First-principles data

Formula	Symmetry	System	Theory	Remark	Result	lab value
alpha-PbO2-type titanium(IV) oxide	-	As-for-O substitution, site fraction 1/32	r2SCAN	-	lattice parameter along the a axis 4.556 Å; cell length b 5.608 Å; lattice constant c 4.971 Å; change in cell volume per atom 3.454 %	-
TiNbMoAl	P4mm, no. 99	(110) surface, slab thickness = 4.6 Å	PET-OMat-S (machine-learned potential)	-	surface formation energy 2.02 J/m^2	-
Mg14MnBi	P-6m2, no. 187	neutral native Mn interstitial, 32-site supercell	HSE06	-	electronic density of states near the Fermi level (within about 0.4 eV) 0.384 states/eV per atom; spin polarization P close to the Fermi level -13.22 %; total spin moment ms of the cell 12.27 μ_B; largest local spin magnetic moment μ_spin 4.589 μ_B	-
AgFeO2	C2/c	(001) surface, 7.4 Å film	PBEsol	-	electronic density of states near the Fermi level (within about 0.2 eV) 0.452 states/eV per atom; spin polarization P close to the Fermi level -81.45 %; largest local spin magnetic moment μ_spin 2.431 μ_B	-
Sr3In2P4	Pnnm, no. 58	(001) surface, slab thickness = 8.6 Å	TASK	-	electron affinity χ 2.26 eV	-
Nb8Sn3AuC4	Imm2, no. 44	-	PBEsol	-	ΔEf -0.54 eV/atom	-
Ge2SeTe	Pmc2_1, no. 26	sheet, 2-layer-thick film	HSE12	doubtful	electron affinity χ 3.38 eV	-
α-copper(I) gallium oxide	-	(10-10) surface, slab thickness = 4.3 Å	LDA	-	calculated Eg 0.00 eV	bulk CuGaO2 (R-3m): band gap = 2.55 eV (powder, optical absorption)
Zn4SSePo2	I-42m, no. 121	-	HSE06	-	electron band mass 0.08 m₀	-
CdOsF6	R-3, no. 148	neutral Cd monovacancy, 32-site supercell	r2SCAN	-	total spin moment ms of the cell 10 μ_B	-
La2Cu4GeSbP2	I2_12_12_1, no. 24	-	MACE-MPA-0 (machine-learned potential)	-	ΔEf -0.65 eV/atom	-
Cd4Zn3S7	Imm2, no. 44	As-for-S substitution (site 4 of 7), site fraction 1/14	MACE-MPA-0 (machine-learned potential)	-	substitutional energy 1.70 eV	-
CdHg3Se4	I-42m, no. 121	I-for-Se substitution, site fraction 1/16	SCAN+rVV10	doubtful: it includes the strain energy of another functional's geometry	substitutional energy 0.03 eV	-
YAlCO	R-3m, no. 166	neutral Al monovacancy, 32-site supercell	r2SCAN	-	maximum atomic displacement in the host lattice 0.294 Å	-
Rh3CuAl2	P4/mmm, no. 123	Si-for-Al substitution, site fraction 1/8	HSE12s	-	electronic density of states near the Fermi level (within about 0.4 eV) 0.294 states/eV per atom	-
CuCd2InS4	I-42m	(100) surface, 5.6 Å film	HSE06	-	electron affinity χ 3.51 eV	-